First-principles data

With r²SCAN, we obtain for YPt2Sn [P63/mmc] an electron-phonon coupling strength of 0.32, a partial λ of the lowest three phonon branches relative to λ_tot of 14 %, a superconducting T_c of 0.00 K, an anisotropic T_c of 0.00 K, an electronic heat capacity coefficient renormalised by electron-phonon coupling of 5.3 mJ/(K² mol of formula units) and a Fermi-level density of states g(E_F) summed over spin of 0.43 per eV per atom.
With r²SCAN, we obtain for orthorhombic AlLuRh [Pnma] an electron-phonon coupling strength of 0.49, a partial λ of the lowest three phonon branches relative to λ_tot of 29 %, a superconducting T_c of 0.74 K, an anisotropic T_c of 0.82 K, a McMillan superconducting critical temperature of 0.88 K and a Tc (Allen-Dynes) of 0.90 K.
Calculations on tetragonal LaNiSi [I41md] with r²SCAN yield an electron-phonon coupling strength of 0.77, a partial λ of the lowest three phonon branches relative to λ_tot of 29 %, a superconducting T_c of 5.3 K, an anisotropic T_c of 6.3 K, a McMillan superconducting critical temperature of 5.9 K and a Tc (Allen-Dynes) of 6.1 K. In experiments on it, the electron–phonon coupling constant is 0.48 (polycrystal, by McMillan's formula, from Tc and the calorimetric Debye temperature) and the superconducting temperature is 1.23 K.
Calculations on cubic InPd3 [Pm-3m] with r²SCAN yield an electron-phonon coupling strength of 0.25, a partial λ of the lowest three phonon branches relative to λ_tot of 56 %, a superconducting T_c of 0.00 K, an anisotropic T_c of 0.00 K, an electronic heat capacity coefficient renormalised by electron-phonon coupling of 8.8 mJ/(K² mol of formula units) and a Fermi-level density of states g(E_F) summed over spin of 0.74 per eV per atom.
With PBEsol, we obtain for cubic perovskite SrFeO3 [Pm-3m] a minority-spin electron-phonon coupling constant λ of 0.29 and a minority-spin transport electron-phonon coupling constant of 0.36.
With r²SCAN, we obtain for orthorhombic NbPZr [Pnma] an electron-phonon coupling strength of 0.36, a partial λ of the lowest three phonon branches relative to λ_tot of 10 %, a superconducting T_c of 0.20 K, an anisotropic T_c of 0.23 K, a McMillan superconducting critical temperature of 0.22 K and a Tc (Allen-Dynes) of 0.23 K.
Calculations on tetragonal LaPdSb2 [P4/nmm] with PBEsol + spin-orbit coupling yield an electron-phonon coupling strength of 1.49, a partial λ of the lowest three phonon branches relative to λ_tot of 66 %, a superconducting T_c of 6.0 K, an anisotropic T_c of 6.3 K, a McMillan superconducting critical temperature of 5.9 K and a Tc (Allen-Dynes) of 6.6 K.
Calculations on CaGaGe [P63/mmc] with r²SCAN yield an electron-phonon coupling strength of 0.84, a partial λ of the lowest three phonon branches relative to λ_tot of 66 %, a superconducting T_c of 3.6 K, an anisotropic T_c of 4.4 K, a McMillan superconducting critical temperature of 4.0 K and a Tc (Allen-Dynes) of 4.1 K.
With r²SCAN, we obtain for tetragonal Ni4P2Y [P42/mnm] an electron-phonon coupling strength of 0.31, a partial λ of the lowest three phonon branches relative to λ_tot of 11 %, a superconducting T_c of 0.00 K, an anisotropic T_c of 0.00 K, an electronic heat capacity coefficient renormalised by electron-phonon coupling of 15 mJ/(K² mol of formula units) and a Fermi-level density of states g(E_F) summed over spin of 0.70 per eV per atom.
With PBEsol + spin-orbit coupling, we obtain for La6Sn3O2 [I4/mmm] an electron-phonon coupling strength of 0.30, a partial λ of the lowest three phonon branches relative to λ_tot of 13 %, a superconducting T_c of 0.00 K, an anisotropic T_c of 0.00 K, an electronic heat capacity coefficient renormalised by electron-phonon coupling of 16 mJ/(K² mol of formula units) and a Fermi-level density of states g(E_F) summed over spin of 0.49 per eV per atom.
With r²SCAN, we obtain for orthorhombic Sc3Si5 [Fdd2] an electron-phonon coupling strength of 0.36, a partial λ of the lowest three phonon branches relative to λ_tot of 16 %, a superconducting T_c of 0.19 K, an anisotropic T_c of 0.22 K, a McMillan superconducting critical temperature of 0.22 K and a Tc (Allen-Dynes) of 0.22 K.
With r²SCAN, we obtain for orthorhombic CSiTi3 [Cmcm] an electron-phonon coupling strength of 0.39, a partial λ of the lowest three phonon branches relative to λ_tot of 20 %, a superconducting T_c of 0.47 K, an anisotropic T_c of 0.56 K, a McMillan superconducting critical temperature of 0.54 K and a Tc (Allen-Dynes) of 0.55 K.
With r²SCAN, we obtain for orthorhombic S3Sc4 [Cmmm] an electron-phonon coupling strength of 0.36, a partial λ of the lowest three phonon branches relative to λ_tot of 22 %, a superconducting T_c of 0.14 K, an anisotropic T_c of 0.26 K, a McMillan superconducting critical temperature of 0.16 K and a Tc (Allen-Dynes) of 0.16 K.
Calculations on orthorhombic NiScZn [Cmcm] with r²SCAN yield an electron-phonon coupling strength of 0.36, a partial λ of the lowest three phonon branches relative to λ_tot of 20 %, a superconducting T_c of 0.13 K, an anisotropic T_c of 0.24 K, a McMillan superconducting critical temperature of 0.15 K and a Tc (Allen-Dynes) of 0.15 K.
With r²SCAN, we obtain for Ti4CN3 [Pm-3m] an electron-phonon coupling strength of 0.58, a partial λ of the lowest three phonon branches relative to λ_tot of 34 %, a superconducting T_c of 5.4 K, an anisotropic T_c of 6.2 K, a McMillan superconducting critical temperature of 6.1 K and a Tc (Allen-Dynes) of 6.3 K.
With r²SCAN, we obtain for tetragonal Ge2LaPd2 [I4/mmm] an electron-phonon coupling strength of 0.67, a partial λ of the lowest three phonon branches relative to λ_tot of 51 %, a superconducting T_c of 2.2 K, an anisotropic T_c of 2.4 K, a McMillan superconducting critical temperature of 2.4 K and a Tc (Allen-Dynes) of 2.5 K. When it is measured, the electron–phonon coupling constant is 0.45 (polycrystal, by McMillan's formula, McMillan formula from Tc and calorimetric Debye temperature) and the superconducting temperature is 1.1 K (at the onset of the transition, from the heat capacity, on a polycrystal).